Calculated properties

With hybrid DFT (HSE06), we obtain for Ba2HBr2F [P4/nmm] a calculated minimum direct band gap of 4.68 eV.

Calculations on Cd3Te2Se [Cc] with hybrid DFT (HSE06) yield a calculated minimum direct band gap of 1.40 eV, a mass density of 5.61 g/cm3 and a signed distance to the hull of all other phases (positive above) of 9 meV atom⁻¹.

With hybrid DFT (HSE06), we obtain for barium digermanide (BaGe2) [Pnma] a calculated minimum direct band gap of 1.15 eV. Measurements on it find a band gap of 1.0 eV (orthorhombic).

Calculations on MgGa2GeN4 [I-42m] with hybrid DFT (HSE06) yield a calculated minimum direct band gap of 3.40 eV and a calculated SOC-corrected band gap of 3.40 eV.

With hybrid DFT (HSE06), we obtain for potassium dithionate (K2S2O6) [P321] a calculated minimum direct band gap of 7.01 eV.

With DFT (r2SCAN), we obtain for 6H-strontium manganite a calculated minimum direct band gap of 2.00 eV. When SrMnO3 (4H hexagonal perovskite, P63/mmc) is measured, the band gap is 2.5 eV (film, UV-Vis transmission).

Calculations on Gd3TcO7 [Cmcm] with hybrid DFT (HSE06) yield a calculated minimum direct band gap of 1.72 eV.

With hybrid DFT (HSE06), we obtain for BaSr2(AsO4)2 [R-3m] a calculated minimum direct band gap of 6.14 eV.

Calculations on BaAu2SiSe4 [I222] with hybrid DFT (HSE06) yield a calculated minimum direct band gap of 1.78 eV and a calculated SOC-corrected band gap of 1.51 eV.

Calculations on Mg2GaSbO6 [R3] with hybrid DFT (HSE06) yield a calculated minimum direct band gap of 4.61 eV and a calculated SOC-corrected band gap of 4.46 eV.

With hybrid DFT (HSE06), we obtain for gold(III) phosphate (AuPO4) [C2/c] a calculated minimum direct band gap of 3.56 eV.

Calculations on sodium thioarsenate (Na3AsS4) [I-43m] with hybrid DFT (HSE06) yield a calculated minimum direct band gap of 2.64 eV.

Calculations on Ag2CdSiTe4 [I-42m] with hybrid DFT (HSE06) yield a calculated minimum direct band gap of 1.07 eV.

Calculations on c-boron arsenide with HSEsol yield a calculated minimum direct band gap of 4.11 eV, a mass density of 5.32 g/cm3 and a signed distance to the hull of all other phases (positive above) of -9 meV atom⁻¹. Measurements on it find a smallest direct gap of 4.12 eV (zinc blende, 300 K, spectroscopic ellipsometry) and a density of 5.22 g/cm³ (zincblende, 300 K).

Calculations on GeP2S6 [R3] with hybrid DFT (HSE06) yield a calculated minimum direct band gap of 1.97 eV.

With hybrid DFT (HSE06), we obtain for Ba3Zr2O7 [I4/mmm] a calculated minimum direct band gap of 4.86 eV.

Calculations on K2Zn3F8 [C2/m] with hybrid DFT (HSE06) yield a calculated minimum direct band gap of 6.89 eV.

Calculations on Rb2Na(CO3)F [C2] with hybrid DFT (HSE06) yield a calculated minimum direct band gap of 5.56 eV.

With hybrid DFT (HSE06), we obtain for KTlSe3 [Cmc21] a calculated minimum direct band gap of 1.12 eV and a calculated SOC-corrected band gap of 0.90 eV.

With hybrid DFT (HSE06), we obtain for MgBeSi2P4 [I-4] a calculated minimum direct band gap of 1.97 eV.

With hybrid DFT (HSE06), we obtain for AgVP2S6 [P1] a calculated minimum direct band gap of 1.88 eV.

With hybrid DFT (HSE06), we obtain for SiAsSe [C2/m] a calculated minimum direct band gap of 1.73 eV and a calculated SOC-corrected band gap of 1.58 eV.

Calculations on NaTlO2 [R-3m] with hybrid DFT (HSE06) yield a calculated minimum direct band gap of 1.95 eV and a calculated SOC-corrected band gap of 1.80 eV.

Calculations on Ca3Ga2O6 [I4/mmm] with hybrid DFT (HSE06) yield a calculated minimum direct band gap of 4.18 eV, a calculated SOC-corrected band gap of 3.29 eV, a mass density of 4.382 g/cm3 and a signed distance to the hull of all other phases (positive above) of 86 meV atom⁻¹.

Calculations on Ho5Re2O12 [C2/m] with DFT (r2SCAN) (remark: 4f levels left out) yield a calculated minimum direct band gap of 0.09 eV.

With HSE06+D3, we obtain for fluorophenol (C6H5OF) [P2_1] a calculated minimum direct band gap of 4.97 eV, a mass density of 1.48 g/cm3 and a signed distance to the hull of all other phases (positive above) of 241 meV atom⁻¹.

With hybrid DFT (HSE06), we obtain for Cs2K5O2Br3 [I4/mmm] a calculated minimum direct band gap of 2.41 eV.

Calculations on Sr2MnSn2O8 [C2/m] with r2SCAN+U yield a calculated minimum direct band gap of 3.00 eV.

Calculations on sodium yttrium oxide (NaYO2) [C2/c] with hybrid DFT (HSE06) yield a calculated minimum direct band gap of 5.96 eV and a calculated SOC-corrected band gap of 5.94 eV.

With hybrid DFT (HSE06), we obtain for AgPbF6 [P-1] a calculated minimum direct band gap of 2.63 eV.

With hybrid DFT (HSE06), we obtain for 3C-silicon carbide [F-43m] a calculated minimum direct band gap of 5.72 eV. Measurements on it find a smallest direct gap of 6.0 eV (cubic, 300 K).

With hybrid DFT (HSE06), we obtain for magnesium chloride diammoniate (Mg(NH3)2Cl2) [Imma] a calculated minimum direct band gap of 6.41 eV.